We ran HSE on Si4PN3 (C2/m) and found that its mass density is 2.727 g/cm^3, its average nearest-neighbor distance is 1.813 angstrom, its cell length a is 9.998 angstrom, its cell length b is 6.040 angstrom, its unit cell dimension c is 7.487 angstrom and its β (conventional cell) is 93.11 deg.
We ran HSE on Cu4ScInAl2S4Se4 (C2) and found that its mass density is 4.391 g/cm^3, its average nearest-neighbor distance is 2.343 angstrom, its cell length a is 7.905 angstrom, its cell length b is 11.16 angstrom, its unit cell dimension c is 7.816 angstrom and its β (conventional cell) is 90.53 deg.
We ran r²SCAN+rVV10 on CoRhTe2Br2 (Pm) and found that its mass density is 6.547 g/cm^3, its average nearest-neighbor distance is 2.526 angstrom, its average distance d_avg from Co to the 6 nearest atoms is 2.523 angstrom and its average distance d_avg from Rh to the 6 nearest atoms is 2.600 angstrom.
When Rb2BaCd2Se3S (Cm, monoclinic) is calculated with HSE, the mass density is 4.321 g/cm^3, the average nearest-neighbor distance is 2.901 angstrom, the cell length a is 17.30 angstrom, the cell length b is 4.455 angstrom, the unit cell dimension c is 8.810 angstrom and the β (conventional cell) is 114.8 deg.
We ran GGA-PBEsol on EuZn2SiGe (Cmcm) and found that its mass density is 7.016 g/cm^3, its average nearest-neighbor distance is 2.591 angstrom, its cell length a is 5.926 angstrom, its cell length b is 10.37 angstrom, its unit cell dimension c is 5.906 angstrom and its average distance d_avg from Si to the 5 nearest atoms is 2.462 angstrom.
When HgAlGaTe2Se2 (P1, triclinic) is calculated with r²SCAN, the mass density is 5.696 g/cm^3, the average nearest-neighbor distance is 2.520 angstrom, the cell length a is 5.981 angstrom, the cell length b is 6.061 angstrom, the unit cell dimension c is 7.029 angstrom and the average distance d_avg from Ga to the 4 nearest atoms is 2.537 angstrom.
When Mo2Co3Rh3 (Pm, monoclinic) is calculated with GGA-PBEsol, the mass density is 11.20 g/cm^3, the average nearest-neighbor distance is 2.550 angstrom, the cell length a is 5.255 angstrom, the cell length b is 4.180 angstrom, the unit cell dimension c is 5.256 angstrom and the β (conventional cell) is 119.6 deg.
When LaYNb2O8 (I-4, tetragonal) is calculated with r²SCAN, the mass density is 5.664 g/cm^3, the average nearest-neighbor distance is 1.963 angstrom, the cell length a is 5.304 angstrom, the unit cell dimension c is 11.29 angstrom, the average distance d_avg from La to the 8 nearest atoms is 2.476 angstrom and the average distance d_avg from Y to the 8 nearest atoms is 2.389 angstrom.
When Zr5NiPt2 (P-4m2, tetragonal) is calculated with r²SCAN, the mass density is 10.03 g/cm^3, the average nearest-neighbor distance is 2.718 angstrom, the cell length a is 5.333 angstrom, the unit cell dimension c is 5.270 angstrom, the average distance d_avg from Pt to the 2 nearest atoms is 2.912 angstrom and the average distance d_avg from Ni to the 2 nearest atoms is 2.635 angstrom.
When Nb4Co2Ag (Cmmm, orthorhombic) is calculated with r²SCAN, the mass density is 9.173 g/cm^3, the average nearest-neighbor distance is 2.578 angstrom, the cell length a is 5.036 angstrom, the cell length b is 8.643 angstrom, the unit cell dimension c is 4.969 angstrom and the average distance d_avg from Co to the 12 nearest atoms is 2.726 angstrom.
When HfScNbB6 (P-6m2, hexagonal) is calculated with r²SCAN, the mass density is 7.322 g/cm^3, the average nearest-neighbor distance is 2.019 angstrom, the cell length a is 5.392 angstrom, the unit cell dimension c is 3.434 angstrom, the average distance d_avg from Sc to the 12 nearest atoms is 2.486 angstrom and the average distance d_avg from Hf to the 12 nearest atoms is 2.490 angstrom.
We ran r²SCAN on Mg2MoWSe8 (P2, monoclinic) and found that its mass density is 5.627 g/cm^3, its average nearest-neighbor distance is 2.457 angstrom, its cell length a is 5.898 angstrom, its cell length b is 7.620 angstrom, its unit cell dimension c is 6.305 angstrom and its β (conventional cell) is 90.23 deg.
We ran GGA-PBEsol on GdPd2Si3 (P6/mmm, hexagonal) and found that its mass density is 7.788 g/cm^3, its average nearest-neighbor distance is 2.621 angstrom, its cell length a is 5.231 angstrom, its unit cell dimension c is 4.088 angstrom and its average distance d_avg from Si to the 8 nearest atoms is 2.578 angstrom.
When Pb4Sn2Te5Se (C2/m, monoclinic) is calculated with HSE, the mass density is 7.516 g/cm^3, the average nearest-neighbor distance is 3.157 angstrom, the cell length a is 23.53 angstrom, the cell length b is 4.532 angstrom, the unit cell dimension c is 7.838 angstrom and the β (conventional cell) is 109.5 deg.
We ran r²SCAN on Pt8Sn (I4/mmm) and found that its mass density is 19.68 g/cm^3, its average nearest-neighbor distance is 2.804 angstrom, its cell length a is 8.421 angstrom, its unit cell dimension c is 3.995 angstrom and its average distance d_avg from Pt to the 12 nearest atoms is 2.813 angstrom.
We ran r²SCAN on Zr4CuAu3AlGa3 (R3m, rhombohedral) and found that its mass density is 8.743 g/cm^3, its average nearest-neighbor distance is 2.631 angstrom, its cell length a is 8.769 angstrom, its unit cell dimension c is 10.74 angstrom, its average distance d_avg from Au to the 8 nearest atoms is 2.707 angstrom and its average distance d_avg from Cu to the 8 nearest atoms is 2.621 angstrom.
When SnNi2S3 (P-3m1, trigonal) is calculated with GGA-PBEsol, the mass density is 5.614 g/cm^3, the average nearest-neighbor distance is 2.305 angstrom, the cell length a is 6.759 angstrom, the unit cell dimension c is 4.968 angstrom and the average distance d_avg from S to the 3 nearest atoms is 2.247 angstrom.
When Ca2IrRhZn4 (Amm2, orthorhombic) is calculated with r²SCAN, the mass density is 7.004 g/cm^3, the average nearest-neighbor distance is 2.633 angstrom, the cell length a is 7.067 angstrom, the cell length b is 4.165 angstrom, the unit cell dimension c is 10.26 angstrom and the average distance d_avg from Rh to the 9 nearest atoms is 2.700 angstrom.
In experiments on CdBi2S4 (C2/m), a = 13.12, b = 3.986, c = 14.623 Å (single crystal, 296.2 K, single-crystal X-ray diffraction, on the paper's own axes). We ran r²SCAN on CdBi2S4 (C2/m, monoclinic) and found that its mass density is 6.213 g/cm^3, its average nearest-neighbor distance is 2.631 angstrom, its cell length a is 13.15 angstrom, its cell length b is 3.994 angstrom, its unit cell dimension c is 14.91 angstrom and its β (conventional cell) is 115.9 deg.
When TaNb2Si4Ge2 (P1, triclinic) is calculated with r²SCAN, the mass density is 7.662 g/cm^3, the average nearest-neighbor distance is 2.588 angstrom, the cell length a is 4.852 angstrom, the cell length b is 4.852 angstrom, the unit cell dimension c is 6.637 angstrom and the average distance d_avg from Ge to the 10 nearest atoms is 2.732 angstrom.
We ran HSE on RbKGe2H6 (Pm) and found that its mass density is 2.484 g/cm^3, its average nearest-neighbor distance is 1.876 angstrom, its cell length a is 4.920 angstrom, its cell length b is 5.570 angstrom, its unit cell dimension c is 7.166 angstrom and its β (conventional cell) is 110.1 deg.
We ran r²SCAN on Sn4PbHgSe6 (C2/m, monoclinic) and found that its mass density is 6.951 g/cm^3, its average nearest-neighbor distance is 2.968 angstrom, its cell length a is 7.322 angstrom, its cell length b is 12.76 angstrom, its unit cell dimension c is 7.345 angstrom and its β (conventional cell) is 109.3 deg.
We ran r²SCAN+D3(BJ) on InAl5Se5S (Cm) and found that its mass density is 3.739 g/cm^3, its average nearest-neighbor distance is 2.414 angstrom, its cell length a is 16.53 angstrom, its cell length b is 3.757 angstrom, its unit cell dimension c is 11.95 angstrom and its β (conventional cell) is 126.0 deg.
We ran r²SCAN on Mo3Ga2B2 (Immm) and found that its mass density is 8.538 g/cm^3, its average nearest-neighbor distance is 2.173 angstrom, its cell length a is 3.295 angstrom, its cell length b is 3.622 angstrom, its unit cell dimension c is 14.63 angstrom and its average distance d_avg from B to the 2 nearest atoms is 1.947 angstrom.
We ran r²SCAN on Sc8Ru6CoRh (Cmmm) and found that its mass density is 7.215 g/cm^3, its average nearest-neighbor distance is 2.750 angstrom, its cell length a is 6.370 angstrom, its cell length b is 12.75 angstrom, its unit cell dimension c is 6.391 angstrom and its average distance d_avg from Co to the 8 nearest atoms is 2.752 angstrom.
When In3GaSb4 (Amm2, orthorhombic) is calculated with GGA-PBEsol, the mass density is 5.345 g/cm^3, the average nearest-neighbor distance is 2.746 angstrom, the cell length a is 4.548 angstrom, the cell length b is 11.22 angstrom, the unit cell dimension c is 10.97 angstrom and the average distance d_avg from Sb to the 4 nearest atoms is 2.789 angstrom.
We ran r²SCAN on Mg2Pt4Al3Ga (Pmm2, orthorhombic) and found that its mass density is 9.794 g/cm^3, its average nearest-neighbor distance is 2.580 angstrom, its average distance d_avg from Ga to the 4 nearest atoms is 2.560 angstrom and its average distance d_avg from Al to the 4 nearest atoms is 2.605 angstrom.
When Ba3Nb2TiO9 (P-3m1, trigonal) is calculated with r²SCAN, the mass density is 6.494 g/cm^3, the average nearest-neighbor distance is 2.197 angstrom, the cell length a is 5.752 angstrom, the unit cell dimension c is 7.048 angstrom and the average distance d_avg from Nb to the 6 nearest atoms is 2.037 angstrom.
We ran GGA-PBEsol on Fe4SeS5 (C2, monoclinic) and found that its mass density is 5.674 g/cm^3, its average nearest-neighbor distance is 2.212 angstrom, its cell length a is 9.789 angstrom, its cell length b is 5.806 angstrom, its unit cell dimension c is 5.752 angstrom and its β (conventional cell) is 124.1 deg.
When Zn3Al3AsP2S3 (Cm) is calculated with GGA-PBEsol, the mass density is 3.487 g/cm^3, the average nearest-neighbor distance is 2.327 angstrom, the cell length a is 6.691 angstrom, the cell length b is 11.59 angstrom, the unit cell dimension c is 6.650 angstrom and the β (conventional cell) is 109.6 deg.
When CsRbSnBr6 (F-43m, cubic) is calculated with GGA-PBEsol, the mass density is 4.405 g/cm^3, the average nearest-neighbor distance is 2.881 angstrom, the cell length a is 10.72 angstrom, the average distance d_avg from Rb to the 12 nearest atoms is 3.790 angstrom and the average distance d_avg from Cs to the 12 nearest atoms is 3.790 angstrom.
We ran r²SCAN on Ta2Mo4C5 (P1, triclinic) and found that its mass density is 10.51 g/cm^3, its average nearest-neighbor distance is 2.085 angstrom, its cell length a is 5.343 angstrom, its cell length b is 5.387 angstrom, its unit cell dimension c is 5.395 angstrom and its average distance d_avg from Mo to the 5 nearest atoms is 2.176 angstrom.